{"formula": "ScTeCl", "case": "two-dimensional structure, +2% uniaxial strain along the shortest lattice vector, other dimensions fixed", "xc": "LDA", "theoretical band gap [eV]": 1.9}
{"formula": "TaCr5N6", "sg": "Cm", "case": "no spin", "xc": "PBE", "theoretical band gap [eV]": 0.0}
{"formula": "Ti6AlSiC4", "sg": "P-6m2", "case": "under 4 GPa", "xc": "PBE", "theoretical band gap [eV]": 0.0}
{"formula": "TaWSSe3", "sg": "Pm", "case": "[100] axis strained uniaxially by +1.5%", "xc": "PBE", "theoretical band gap [eV]": 0.0}
{"formula": "AlSi2TaO8", "sg": "I-4m2", "xc": "PBE", "theoretical band gap [eV]": 3.8}
{"formula": "Bi2O2Se", "sg": "I4/mmm", "case": "-4.5% uniaxial strain along [001]", "xc": "PBE+D3(BJ)", "theoretical band gap [eV]": 0.2}
{"formula": "Mg3Au", "sg": "P63/mmc", "case": "-0.8% isotropic strain within the (0001) plane", "xc": "PBE", "theoretical band gap [eV]": 0.0}
{"formula": "Cu3AsS4", "sg": "Pmn21", "case": "(001) plane strained biaxially by +1.6%, remaining dimensions unchanged", "xc": "PBEsol0", "theoretical band gap [eV]": 1.6, "observed": "unstrained Cu3AsS4 (Pmn21): band gap 1.36 eV"}
{"formula": "Pt4Ge3Si3", "sg": "P-6m2", "case": "[11-20] axis strained uniaxially by +2%", "xc": "PBEsol", "theoretical band gap [eV]": 0.0}
{"formula": "Sr2HfZrO6", "sg": "Fm-3m", "xc": "GW (G₀W₀@PBE)", "theoretical band gap [eV]": 5.1}
{"formula": "Cd2HgTe3", "sg": "P3m1", "case": "under +0.75% shear between [1-100] and [11-20]", "xc": "r2SCAN", "theoretical band gap [eV]": 0.4}
{"formula": "In2PCl", "sg": "P-6m2", "case": "under 6 GPa", "xc": "PBEsol0", "theoretical band gap [eV]": 0.0}
{"formula": "GaAlBAs3", "sg": "P3m1", "case": "+1.6% isotropic strain within the (0001) plane", "xc": "PBE", "remark": "doubtful: the gap is so narrow that the bands may be crossed or inverted", "theoretical band gap [eV]": 0.1}
{"formula": "MgO", "sg": "Fm-3m", "case": "-1.5% uniaxial strain along [111]", "xc": "B3LYP", "theoretical band gap [eV]": 6.7, "observed": "unstrained MgO (Fm-3m): band gap 7.8 eV"}
{"formula": "CoCu", "sg": "R-3m", "xc": "revPBE", "theoretical band gap [eV]": 0.0}
{"formula": "Ga4Te", "sg": "P-421c", "xc": "r2SCAN", "theoretical band gap [eV]": 0.0}
{"formula": "Zn2GeSiN4", "sg": "P21", "case": "+2.25% shear strain between [001] and [010]", "xc": "HSE06@PBE", "theoretical band gap [eV]": 4.2}
{"formula": "c-boron nitride", "case": "+2% isotropic strain within the (001) plane", "xc": "GFN1-xTB (tight binding)", "theoretical band gap [eV]": 9.1, "observed": "unstrained BN (cubic, F-43m): band gap 6.4 eV"}
{"formula": "BaSrZr2O6", "sg": "Amm2", "xc": "HSE06@PBE", "theoretical band gap [eV]": 5.1}
{"formula": "CoB", "sg": "Pnma", "case": "-3.6% uniaxial strain along [100]", "xc": "r2SCAN", "theoretical band gap [eV]": 0.0, "observed": "unstrained CoB (Pnma): band gap 0 eV (a metal, no gap)"}
{"formula": "MgSnO2", "sg": "P4mm", "case": "under 4 GPa", "xc": "PBEsol+D3", "theoretical band gap [eV]": 0.7}
{"formula": "PbVCO", "sg": "P3m1", "xc": "LDA", "theoretical band gap [eV]": 0.0}
{"formula": "GeSi5", "sg": "C2/m", "case": "[010] axis strained uniaxially by -2%", "xc": "HSE06", "theoretical band gap [eV]": 0.9}
{"formula": "orthorhombic tridymite (silicon(IV) oxide)", "sg": "C2221", "xc": "HSE06@PBE", "theoretical band gap [eV]": 7.3, "observed": "SiO2 (α-quartz, P3121): band gap 8.9 eV"}
{"formula": "rock-salt zinc monoxide", "sg": "Fm-3m", "case": "+1% isotropic strain within the (111) plane", "xc": "PBE0@PBE", "theoretical band gap [eV]": 3.1, "observed": "unstrained ZnO (adamantine, P63mc): band gap 3.3 eV (300 K)"}
{"formula": "Sn2PbSeTe2", "sg": "P-3m1", "xc": "HSE03", "theoretical band gap [eV]": 0.3}
{"formula": "orthorhombic diantimony triselenide", "sg": "Pnma", "case": "-1.5% isotropic strain within the (100) plane", "xc": "HSE06@PBE", "remark": "doubtful: the k-points may have missed a band edge, or a crossing of bands", "theoretical band gap [eV]": 1.3, "observed": "unstrained Sb2Se3 (orthorhombic, Pnma): band gap 1.2 eV (0 K, approximate)"}
{"formula": "2H-zinc monosulfide", "xc": "mBJ", "theoretical band gap [eV]": 3.7, "observed": "band gap 3.91 eV (2H, 2 K, gap at Gamma)"}
{"formula": "Sn2Ge3Si3", "sg": "Pm", "case": "-1.2% biaxial strain in the (001) plane", "xc": "MS2", "remark": "doubtful: so small a gap may close between the k-points", "theoretical band gap [eV]": 0.0}
{"formula": "beta-trisilicon tetranitride", "xc": "RPBE", "theoretical band gap [eV]": 4.1, "observed": "Si3N4 (amorphous): band gap 5.0 eV (298 K)"}
{"formula": "Hf2NbN3", "sg": "Cmmm", "xc": "LDA", "theoretical band gap [eV]": 0.0}
{"formula": "SnSSe", "sg": "P3m1", "case": "in the GeSSe lattice", "xc": "rev-vdW-DF2", "theoretical band gap [eV]": 0.2, "observed": "SnSSe (alloy, P-3m1): band gap 1.59 eV (nanostructure, diffuse reflectance)"}